Computed values

Q: What does WC give for Sc3InO in Pm-3m, no. 221?
A: The volume is 17 Å³/atom.

In experiments on SiB6 (Pm-3m), the volume is 10.06 Å³/atom (diffraction).
Q: What does PET-OMat-S (machine-learned potential) give for cubic silicon hexaboride?
A: The volume is 10 Å³/atom.

Q: What does Stillinger-Weber (force field) give for Cd5Se2Te3 in I-4m2, no. 119?
A: The volume is 31 Å³/atom.

Q: What does SG4 give for TaSiP in P4/nmm?
A: The volume is 15 Å³/atom.

Q: What does HSEsol give for LiCu2SbS4 in I-42m?
A: The volume is 20 Å³/atom.

Q: What does PET-OMAD-S (machine-learned potential) give for Ag2C in Fm-3m, no. 225?
A: The volume is 14 Å³/atom.

Task: estimate the MS2 result for ZnAgRhH6 in F-43m, no. 216.
Answer: volume 8 Å³/atom

Q: What does HSE06+D3(BJ) give for ZrSnTe4 in P2/m, no. 10?
A: The volume is 30 Å³/atom.

Task: estimate the LDA result for Pd2PtAu in P4/mmm, no. 123.
Answer: volume 15 Å³/atom

Task: estimate the PBEsol result for Zr6Cr3Ir2Pt in Cmmm, no. 65.
Answer: volume 17 Å³/atom

Task: estimate the PBEsol result for Nb6TaZn in I4/mmm.
Answer: volume 17 Å³/atom

Experimentally, unstrained RbAg3Te2 (C2/m) has a volume of 28.47 Å³/atom (diffraction).
Task: estimate the r2SCAN+D4 result for RbAg3Te2 in P-3m1 (+0.8% biaxial strain in the (0001) plane).
Answer: volume 35 Å³/atom